Computed values

Zr3SnN [Cmcm] was studied in HSE06, where its average DOS within approximately ±0.4 eV of the Fermi level equals 0.376 states/eV per atom. Within HSE06, L21 NbCo2Al is found to have an average DOS within approximately ±0.4 eV of the Fermi level of 0.275 states/eV per atom, a spin polarisation of the electronic states near the Fermi level of 7.43 % and a highest spin magnetic moment among all atomic sites of 1.396 μB. As measured, NbCo2Al (Fm-3m) has an ordered moment of 0.67 μB (for Co).